{"formula": "tetragonal NiCoFe", "sg": "I4mm, #107", "case": "(100) biaxial strain, ε = +1%", "measured": "unstrained Fe0.333Co0.333Ni0.333 (alloy, Fm-3m): saturation moment per atom = 1.702 μB (5 K, SQUID magnetometry)", "xc": "DFT (LDA)", "magnetization M [μB per atom]": 1.58}
{"formula": "hexagonal MoWS₄", "sg": "P6̄m2, #187", "case": "(0001) biaxial strain, ε = +2.25%", "measured": "unstrained MoWS4 (alloy, P63/mmc): band gap = 1.4 eV (photoluminescence at ambient conditions)", "xc": "r²SCAN+rVV10", "calculated E_gap [eV]": 0.56}
{"formula": "In2GaAlS6", "sg": "Cm", "case": "+3% biaxial strain in the (010) plane", "xc": "DFT-PBEsol", "atomic volume [Å^3/atom]": 22.9}
{"formula": "Ga₃TeSeS", "case": "nanosheet, biaxial strain ε_∥ = +1.5%", "xc": "PET-OMat-S (machine-learned potential)", "E(ε) − E(0) [meV/atom]": 3.601, "average in-plane stress (tensile positive) [N/m]": 1.152}